NbW2Mo (Imm2), (0 1 0) surface, 4.5 Å slab | PBEsol (remark: doubtful: it includes the strain energy of another functional's geometry) | surface energy γ 3.12 J m⁻²
SnPb3O4, nanosheet | r2SCAN+rVV10 (remark: doubtful) | CBM depth below vacuum 2.48 eV
NbWSe2Te2 (P3m1), vanadium on the tungsten site, 1 of 4 replaced | PET-OMat-S (machine-learned potential) (remark: doubtful: it includes the strain energy of another functional's geometry) | ΔE_sub -0.74 eV
elemental lithium (Li) (Im-3m), neutral native lithium interstitial (Li_i), 32-site supercell, all Δμ = 0 relative to the elemental phases | r2SCAN | E_f 0.61 eV
IrCo2Ni3Al6 (I4/mmm), neutral antisite aluminum on the nickel sublattice (AlNi) (14-fold site), calculated in a cell of 24 atoms | RPBE | DOS within ~0.4 eV of EF 0.493 states/eV per atom | spin polarization near EF -10.74 %
Bi2Sb2S3Te3 (Cm) | PET-OMat-S+D3(BJ) (machine-learned potential) (remark: without LO-TO splitting) | top zone-centre optical mode 224 cm^-1
ZnIn2 (I4/mcm) | PBE | DOS within ~0.2 eV of EF 0.395 states/eV per atom
TiGeSb, (100) film, about 7 Å thick | PBEsol | vacuum work function 4.24 eV
hafnium(IV) selenide (HfSe2), nanosheet | PBE | mean 2D Young's modulus 72.89 N/m
FeSi-type ZrSb | PBEsol | formation energy -0.80 eV/atom
Mo2Te3Se, nanosheet | rSCAN (remark: doubtful: it includes the strain energy of another functional's geometry) | alloy formation energy referenced to the corresponding MoTe2 and MoSe2 sheets -18.32 meV per atom
WSSe, neutral sulfur-site vacancy (VS) (site 2 of 3) in a sheet, 27-site supercell, all Δμ = 0 relative to the elemental phases | PW91 (remark: doubtful: it includes the strain energy of another functional's geometry) | E_f 2.87 eV
Ba2AgSi3 (Fddd), arsenic on the silicon site (AsSi) (site 2 of 2), 1 of 12 replaced | PET-OMat-S (machine-learned potential) | ΔE_sub -0.55 eV
MnTiO3 (R3c), Cr substituting for Mn, 1 in 8 | PBEsol | lattice constant a 5.077 angstrom | cell length c 13.83 angstrom | mean dopant-site bond length (CN = 6) 1.994 angstrom | atomic volume change ΔΩ/Ω0 -0.765 %
face-centered cubic aluminium, lead substitutional (PbAl), 6.25% Pb-doped | r2SCAN | DOS within ~0.4 eV of EF 0.380 states/eV per atom
TiNbRu4Al2 (R-3m), (10-10) surface, 5.0 Å slab | r2SCAN (remark: doubtful: it includes the strain energy of another functional's geometry) | surface energy γ 2.97 J m⁻²
CoAgAl2 (P4/mmm) | PBEsol | magnetization M 0.13 μB/atom
LaPd2Sb2 (P4/nmm), (100) surface, 4.6 Å film | PBEsol | vacuum work function 4.30 eV
SnSi7 (P-43m), Bi substituting for Si (next to 4 Si), 1 in 28 | optB88-vdW (remark: doubtful: it includes the strain energy of another functional's geometry) | ΔE_sub 1.49 eV
iron diboride (FeB2) (Pnma) | PBEsol | volume per atom 7.1 Å³/atom [experiment: FeB2 (P6/mmm): volume 8.12 Å³/atom (diffraction)]
In3Al2P3As2 (Cm) | PET-OMat-S (machine-learned potential) | Hill shear modulus 33.65 GPa | isotropic Young's modulus in the Voigt–Reuss–Hill (VRH) scheme 85.45 GPa
Ba2IrO4 (I4/mmm), (001) surface, 6.5 Å film | r2SCAN | vacuum work function 2.08 eV
HfGeTiSiO8 (I-4m2) | SevenNet-l3i5 (machine-learned potential) | formation energy -2.45 eV/atom
Mo2TeS3 (Cm), nanosheet, 1L nanosheet | PBE+D3(BJ) | avg. NN distance rNN 2.451 angstrom | thickness excluding van der Waals radii 3.506 angstrom | lattice constant a 3.237 angstrom | b-axis length 5.565 angstrom
TiSi4C5 (R3m) | PET-OMat-S+D3(BJ) (machine-learned potential) | volume per atom 10.8 Å³/atom
NbMn (R-3m), (10-10) surface, 5.2 Å slab | PBE (remark: doubtful) | surface energy γ 1.65 J m⁻²
In2Ga2AsPSb2 (Cm) | r2SCAN | DOS within ~0.4 eV of EF 0.057 states/eV per atom | highest zone-center phonon frequency of the computed cell 310.2 cm^-1 | mixing enthalpy with respect to Cm InGaAsSb and Cm InGaPSb 9.068 meV per atom
GeSb2Se2Te2 (R3m), nanosheet, 2-layer | rVV10 (remark: doubtful) | vacuum work function 5.96 eV
LaScSi (I4/mmm), (100) surface, 6.5 Å film | PBE | computed bandgap energy 0.00 eV
MoRu (P-6m2), (11-20) surface, 5.5 Å slab | PBE | vacuum work function 4.33 eV
WHfS4 (Pmma) | LDA | volume per atom 18.5 Å³/atom
NaSrIn3P4 (P-43m), neutral indium-site vacancy (VIn), 36-site supercell, all Δμ = 0 relative to the elemental phases | PBEsol+D3 (remark: doubtful: it includes the strain energy of another functional's geometry) | E_f 3.33 eV